First-principles data

crystal, space group, system, functional, computed bandgap [eV], lab value
La-Cu-Ga compound LaCuGa3, No. 42, -, HSE06 hybrid DFT, 0.0, "LaCuGa3 (I4mm): band gap = 0 eV (a metal, no gap)"
zirconium ruthenium palladium silicide (Zr2Ru3PdSi3), No. 38, "(010) surface, film 21.7 angstroms in thickness", HSE06 hybrid DFT, 0.0, -
CuIrS2, R-3m, -, HSE12s, 2.2, -
tin germanide (SnGe3), No. 148, "(11-20) surface, film 5.2 angstroms in thickness", HSE06 hybrid DFT, 0.0, -
(110)-oriented B2 PtAl surface, -, film 4.3 angstroms in thickness, DFT (PBEsol), 0.0, "bulk PtAl (cubic chiral B20 (FeSi type), P213): band gap = 0 eV (metallic, no gap)"
Sc-Pd-Cu-Sn compound ScPdCuSn, No. 216, "(110) surface, film 4.5 angstroms in thickness", r2SCAN meta-GGA, 0.0, -
Cd2Si2SbPAs2, No. 5, -, GLLB-SC, 1.2, -
Mg-La-Ru compound MgLaRu, No. 189, "(10-10) surface, film 6.3 angstroms in thickness", HSE06 hybrid DFT, 0.0, -
Sr-Rh-In-Sn compound Sr3RhIn3Sn2, No. 189, -, HISS, 0.0, -
Co-Pt-Ni compound CoPtNi2, No. 99, -, HSE06 hybrid DFT, 0.0, -
LaCuO3, Pbcm, "(010) surface, 6.3 Å film", HSE06 hybrid DFT, 2.1, -
lead iodide (PbI2), No. 36, -, DD-r²SCANH, 3.4, "PbI2 (P-3m1): band gap = 2.55 eV (a direct gap, at about 4 K, from the exciton series)"